Calculated properties

Pb3Bi2Se6 (R-3m) / SCAN+rVV10 / formation energy from the elements: -0.4 eV atom⁻¹
magnesium mercury zinc selenide Mg₂HgZn₅Se₈ (P3m1, trigonal) / PET-OMat-S+D3(BJ) (machine-learned potential) / elastic modulus C44: 16.42 GPa / Hill-averaged Poisson ratio: 0.338 / polycrystalline longitudinal sound velocity: 4.013 km/s / polycrystalline shear wave velocity: 1.985 km/s / Debye temperature ΘD from the average sound velocity: 229.2 K
Ag₃HF₂ (P-3m1, trigonal) / DFT-LDA / incompressibility: 111 GPa
LuC₃O₆H₃ (R3m, rhombohedral) / DFT-LDA / formation energy from the elements: -1.6 eV atom⁻¹
half-Heusler ZnNiSb / r2SCAN meta-GGA / calculated energy band gap: 0.0 eV
barium tin fluoride BaSnF₆ (Fm-3m, cubic), (001) plane strained biaxially by -0.8% / DD-r²SCANH+SOC (remark: doubtful: the k-points may have missed a band edge, or a crossing of bands) / calculated energy band gap: 12.7 eV
potassium iridium selenide KIrSe₂ (R3m, rhombohedral) / mBEEF / average electron effective mass: 0.38 m₀
Ca₄GeTe₅ (I4/mmm, tetragonal) / PET-OMAD-S (machine-learned potential) / cell volume per atom: 30 Å³/atom
Cd₆SeS₃Te₂ (C2, monoclinic), sheared by +3.6% between the [100] and [010] axes / r2SCAN meta-GGA / min. optical phonon freq. at Γ (imag. as negative): 36.88 cm^-1
AlB2-type ZrB2 (P6/mmm), +2.25% shear strain between [11-20] and [1-100] / DFT (PBEsol) / min. optical phonon freq. at Γ (imag. as negative): 453.8 cm^-1
Ga₂S₂Se (Cc, monoclinic), (001) plane strained biaxially by -2% / DFT (PBEsol) / min. optical phonon freq. at Γ (imag. as negative): 59.87 cm^-1
MgInAlSe4 (I-4) / DFT (PBEsol) / min. optical phonon freq. at Γ (imag. as negative): 67.59 cm^-1 / orientationally averaged electronic relative permittivity εr,∞: 6.238 / static refractive index n(0) averaged over directions: 2.498 / ne − no: 0.038
Ga2B2P3Sb (R3m) / DFT (PBEsol) / directionally averaged hole effective mass (harmonic mean): 0.236 m₀ / shear modulus (VRH average): 68.47 GPa / modulus of elasticity (Hill average): 167.3 GPa / elastic modulus C11: 193.7 GPa / elastic modulus C12: 51.75 GPa
AgNO₃ (R-3c, rhombohedral) / HSE06 hybrid DFT / formation energy from the elements: -0.3 eV atom⁻¹ [measured: AgNO3 (Pbca): formation enthalpy -124.4 kJ/mol (298 K)]
Y₃Au₃Ag₃Al₂Ga (Imm2, orthorhombic), uniaxial strain ∥ [001]: +3.6%, transverse dimensions constant / DFT (PBEsol) / average distance from each atom to its closest neighbor: 2.876 angstrom / shortest bond length from Ag to its first coordination sphere: 2.863 angstrom / distance from silver to the furthest atom in its first coordination sphere: 3.788 angstrom
intermetallic TiRh₂ (Cmmm, orthorhombic), (001) plane strained biaxially by +1% / HSE06 hybrid DFT / calculated energy band gap: 0.0 eV
titanium germanide TiGe (P2₁3, cubic) / HSE06 hybrid DFT / cell volume per atom: 16 Å³/atom
zinc silicide Zn₂Si (Fm-3m, cubic) / PET-OMat-S (machine-learned potential) / Γ-point frequency of the computational cell's topmost phonon branch: 280.2 cm^-1
intermetallic TiNbRh₄Al₂ (Pmm2, orthorhombic), at the lattice parameters of TiNbCo₄Al₂ / LAK / calculated energy band gap: 0.0 eV
intermetallic CsK₂Au₃Bi₂ (R-3m, rhombohedral) / r2SCAN meta-GGA (remark: doubtful) / orientationally averaged electronic relative permittivity εr,∞: 9.735 / static refractive index n(0) averaged over directions: 3.120
Sn3Si7 (I-4m2), -1.5% biaxial strain in the (001) plane / r2SCAN meta-GGA / cell volume per atom: 24 Å³/atom
In₂Ge₂O₇ (P2₁/c, monoclinic) / DFT (PBEsol) / cell volume per atom: 13 Å³/atom [measured: In2Ge2O7 (C2/m): volume 12.54 Å³/atom (diffraction)]
scandium tin nitride ScSnN (P-6m2, hexagonal) / DFT-LDA / DOS near EF (about ±0.2 eV): 0.250 states/eV per atom
Mo5Ru3 (Cmmm) / PET-OMat-S (machine-learned potential) (remark: without LO-TO splitting) / highest Γ-point phonon frequency: 239 cm^-1